Formula  Space group  Case  measured  Method  Remark  Result
Nb6CN5  R32, No. 155  -  -  PBEsol  -  lowest ω_opt(Γ) (< 0 if imaginary) 205.1 1/cm; phonon-limited basal-plane resistivity at 300 K 17.59 micro-ohm cm; 300 K lattice-scattering resistivity along c 26.27 micro-ohm cm; total EPC strength λ 0.185; conduction-electron mean free path at 300 K 9.688 nm
tetragonal PbTiO3  P4mm, No. 99  uniaxial strain ∥ [100]: +1%  unstrained PbTiO3 (P4mm): volume 12.66 Å³/atom (90 K, diffraction)  mBEEF  -  volume 14 Å3/atom
CoIn2Cu  P4/mmm, No. 123  -  -  SevenNet-0 (machine-learned potential)  not the ground state  K_0 112 GPa
ordered Sc0.25Al0.75N  Amm2, No. 38  (010) biaxial strain, ε = +2%  -  r2SCAN  -  lattice parameter a 3.237 Å; unit-cell edge length b 6.311 Å; unit-cell edge length c 9.193 Å; volumetric mass density 3.217 g/cm^3; mean distance to the closest neighbouring atom 1.926 Å; shortest Sc–neighbor distance in the first coordination shell 2.045 Å
ordered HgS0.5Se0.25Te0.25  I-4, No. 82  -  -  LDA  -  lowest ω_opt(Γ) (< 0 if imaginary) 20.80 1/cm
NbPd4  I4/m, No. 87  -  -  PET-OMat-S (machine-learned potential)  -  second-order elastic constant C44 94.94 GPa; isotropic Poisson ratio (VRH) 0.346; longitudinal acoustic velocity (polycrystalline average) 4.957 km s⁻¹; polycrystalline shear wave velocity 2.405 km s⁻¹; θ_D^el 321.8 K
SrZnAs  C2/m  -  -  r2SCAN  -  lowest ω_opt(Γ) (< 0 if imaginary) 89.78 1/cm
ordered HgGa0.5Al0.5  C2/m, No. 12  -  -  r2SCAN+SOC  -  heat of formation 0.1 eV per atom
ScHfN2  P4/mmm, No. 123  -  -  r2SCAN  -  near-Fermi-level density of states (DOS, window half-width ≈ 0.2 eV) 0.212 states/eV per atom; average Fermi velocity 9.340 10⁵ m/s; direction-averaged Drude plasma frequency 6.880 eV; basal-plane Drude plasma energy ħω_p 6.960 eV; intraband plasma energy for polarisation parallel to the c axis 6.716 eV; orientation-averaged ρλ product 10.67 10⁻¹⁶ Ω m²
WRuNi2  P4/mmm, No. 123  -  -  HISS  -  near-Fermi-level density of states (DOS, window half-width ≈ 0.2 eV) 0.521 states/eV per atom; Voigt–Reuss–Hill shear modulus 141.7 GPa; E_Hill 369.2 GPa; E − E(I-4m2) 26.71 meV per atom; isotropic Poisson ratio (VRH) 0.302; longitudinal acoustic velocity (polycrystalline average) 6.044 km s⁻¹
VPt2Ga  Fm-3m, No. 225  -  -  PBEsol  -  volume 15 Å3/atom
PbSi5C6  Pmm2, No. 25  -  -  HSE06  -  heat of formation 0.1 eV per atom
RbLiGeF6  P312  -  -  SOGGA11  -  ε_∞ (isotropic average) 1.831; static refractive index n(0) averaged over directions 1.353; Δn (n_e − n_o) -0.004
CaRu2GeAs  I4mm, No. 107  -  -  PBEsol+DMFT  -  computed E_g 0.0 eV
ordered W0.5Mo0.5S2  P-6m2, No. 187  uniaxial strain ∥ [11-20]: -1%  unstrained W0.5Mo0.5S2 (alloy, P63/mmc): band gap 1.4 eV (photoluminescence at ambient conditions)  r2SCAN+rVV10  -  computed E_g 1.1 eV
CdSn2Se2Te  P3m1, No. 156  (0001) biaxial strain, ε = -3%  -  HSE06  -  near-Fermi-level density of states (DOS, window half-width ≈ 0.2 eV) 0.035 states/eV per atom; strain energy per atom 12.75 meV per atom; mean in-plane stress σ_∥ (positive = tensile) -2.468 GPa